At the r2SCAN+U level, NaFe(CO₃)(SeO₃) (R3, no. 146) shows a calculated VBM–CBM gap of 2.3 eV. According to r²SCAN, MgGeP₂ (magnesium germanium phosphide) (Pca2₁, no. 29) has a calculated VBM–CBM gap of 1.8 eV. As measured, MgGeP2 (sphalerite, F-43m) has a band gap of 2.0 eV. According to r²SCAN, CuVMoTeO₈ (P-1, no. 2) has a calculated VBM–CBM gap of 1.0 eV. At the r2SCAN+rVV10 level, CuNbF₈ (P2/c, no. 13) shows a calculated VBM–CBM gap of 1.8 eV. At the HSE06 level, ScAl₇O₁₂ (R-3, no. 148) shows a calculated VBM–CBM gap of 6.4 eV. At the HSE06 level, Sr₃C₄Te (C2/m, no. 12) shows a calculated VBM–CBM gap of 1.7 eV. According to HSE06, W₃Te₂Se₄ (Cm, no. 8) has a calculated VBM–CBM gap of 1.3 eV. According to HSE06, MgSc2SnO6 (R-3) has a calculated VBM–CBM gap of 5.7 eV. At the DD-r2SCANH with spin-orbit coupling level, MgGe3Se6 (R3) shows a calculated VBM–CBM gap of 0.7 eV. At the HSE06 level, Ru₂Si₃ (ruthenium sesquisilicide) (Pca2₁, no. 29) shows a calculated VBM–CBM gap of 1.1 eV. When Ru2Si3 (low-temperature, Pbcn) is measured, the band gap is 0.7 eV (thermal gap, approximate). According to r²SCAN, Cs8W3TeO16 (Pm) has a calculated VBM–CBM gap of 4.1 eV. According to HSE06, zircon-type ZrSiO₄ has a calculated VBM–CBM gap of 6.5 eV. Measurements on it find a band gap of 7.1 eV (estimate from synchrotron-excited luminescence spectra).